First-principles data

| compound | symmetry | system | functional | remark | result | experiment |
|---|---|---|---|---|---|---|
| AlSc2GaN4 | C2/m | - | PBEsol | - | calculated direct band gap 1.569 eV | - |
| SiSn | P6_3/mmc | - | GFN1-xTB (tight binding) | - | relative total energy (Cm phase taken as zero) 218.9 meV/atom | - |
| MgCdCu2O4 | Pm | +2.4% shear strain between [010] and [100] | PBE | - | N(E) within ~0.2 eV of EF 0.602 states/eV per atom; degree of spin polarisation around EF -18.29 %; maximum spin magnetic moment on a single atom 0.508 μB | - |
| Hg2SeTe | P3m1 | on the lattice of Cd2SeTe | PET-OMat-S (machine-learned potential) | without LO-TO splitting | highest-frequency Γ mode without LO–TO splitting 154 cm-1 | - |
| AlBN2 | Cm | -0.8% biaxial strain in the (100) plane | LDA | - | average volume per atom 8.7 A^3/atom | - |
| CuFeOS | P3m1 | on the lattice of CuFeOSe | PBE | - | N(E) within ~0.2 eV of EF 0.690 states/eV per atom; average Fermi velocity 1.634 10⁵ m/s; degree of spin polarisation around EF -48.68 %; maximum spin magnetic moment on a single atom 3.387 μB | - |
| Cu2AsBr | P3m1 | +1.5% uniaxial strain along [11-20] | r2SCAN | - | N(E) within ~0.2 eV of EF 0.301 states/eV per atom; average Fermi velocity 5.730 10⁵ m/s | - |
| fcc metallic silver | - | at 6 GPa | PBE | - | N(E) within ~0.2 eV of EF 0.264 states/eV per atom; average Fermi velocity 14.20 10⁵ m/s | - |
| Zr2Ti3N5 | C2/m | +3% uniaxial strain along [001], other dimensions held | PET-OMAD-S (machine-learned potential) | - | E_strained − E_unstrained 10.86 meV/atom; tension-positive uniaxial stress 10.97 GPa | - |
| Si2SeCTe5 | P3m1 | - | rVV10 | - | average volume per atom 26.2 A^3/atom | - |
| Y2ScIn3N6 | C2 | - | PBEsol | doubtful | harmonic mean of the directional hole effective masses 0.529 m0 | - |
| MgCd3S2Se2 | Cm | - | LDA | - | formation enthalpy -0.80 eV per atom | - |
| Ca2Fe5B4 | Fmmm | - | PBE | - | average volume per atom 11.9 A^3/atom | - |
| lanthanum yttriate | P2_1/m | - | PBEsol | without LO-TO splitting | highest-frequency Γ mode without LO–TO splitting 543 cm-1 | - |
| HfSnC2 | Cm | +4.5% shear strain between [010] and [001] | HSE06@PBE | - | calculated bandgap 2.56 eV | - |
| CdBe4S3Se2 | R3m | - | r2SCAN+rVV10 | - | average volume per atom 17.3 A^3/atom | - |
| NaYAsBr | P4/mmm | -3% biaxial strain in the (001) plane | r2SCAN | - | average volume per atom 24.0 A^3/atom | - |
| BST 50/50 | P4mm | -0.8% uniaxial strain along [110] | rigid-ion Morse (force field) | - | average volume per atom 12.4 A^3/atom | - |
| Ga4PAs3 | P-4m2 | - | GW (G0W0 from PBE) | - | calculated bandgap 1.57 eV | Ga4PAs3 (alloy, F-43m): band gap = 1.72 eV (film, photoluminescence) |
| Au2SnBi | P-6m2 | - | MACE-MPA-0 (machine-learned potential) | - | second-order elastic constant C44 16.19 GPa; Poisson's ratio from the Hill-averaged bulk and shear moduli 0.415; longitudinal sound velocity vl (polycrystalline) 2.655 km s⁻¹; shear sound speed (polycrystalline) 1.014 km s⁻¹; Debye temperature ΘD from the average sound velocity 116.9 K | - |
| La4O4SSe | P2/m | - | LDA | doubtful | effective mass of electrons 0.92 m0 | - |
| WMoSe2Te2 | P3m1 | - | rev-vdW-DF2 | - | calculated bandgap 0.51 eV | - |
| MoCoAl10 | R-3 | - | EAM (force field) | doubtful: it relaxed to a cell whose proportions differ from the given one's by over 8%; without LO-TO splitting | highest-frequency Γ mode without LO–TO splitting 298 cm-1 | - |
| BaSrZrTiO6 | Pmm2 | -2.4% uniaxial strain along [001] | PBEsol | - | length of lattice vector a 4.086 Å; lattice parameter b 5.751 Å; c-axis lattice parameter 5.582 Å; calculated density 5.824 g/cm^3; average nearest-neighbor distance ⟨dNN⟩ 2.143 Å; minimum distance from O to its nearest neighbors 1.944 Å | - |
| cobalt diarsenide | Pnnm | -1% uniaxial strain along [100] | PBEsol | - | N(E) within ~0.2 eV of EF 0.343 states/eV per atom | - |
| sodium lanthanum titanate | P4/mmm | +2.4% uniaxial strain along [010], other dimensions held | PBEsol | - | E_strained − E_unstrained 5.786 meV/atom; tension-positive uniaxial stress 6.850 GPa | - |
| Ti2PtPdSi4 | Pm | -3.6% biaxial strain in the (100) plane, other dimensions held | WC | - | N(E) within ~0.2 eV of EF 0.293 states/eV per atom; E_strained − E_unstrained 50.07 meV/atom; half-trace of the in-plane stress tensor (compression negative) -15.86 GPa | - |
| SiO2 | P213 | - | PBEsol | - | length of lattice vector a 7.175 Å; calculated density 2.161 g/cm^3; average nearest-neighbor distance ⟨dNN⟩ 1.615 Å; minimum distance from O to its nearest neighbors 1.609 Å; maximum first-shell O–neighbour separation r_max 1.621 Å | a = 7.12 Å (high-cristobalite, high-temperature form); SiO2 (amorphous, fused quartz fiber): density = 2.2 g/cm³ |
| GeSc2Se2Te2 | R3m | - | LDA | - | average volume per atom 24.5 A^3/atom | - |
| SiGe | P-6m2 | +2% uniaxial strain along [11-20] | PET-OMat-S (machine-learned potential) | - | average volume per atom 22.2 A^3/atom | - |
| Ga2SeS | P3m1 | - | MACE-MPA-0+D3(BJ) (machine-learned potential) | - | average volume per atom 23.5 A^3/atom | - |
| Cu4InGe | P-6m2 | - | PET-MAD-S 1.6 (machine-learned potential) | - | frequency of the lowest Γ-point optical mode (negative values denote imaginary frequencies) -71.33 cm-1 | - |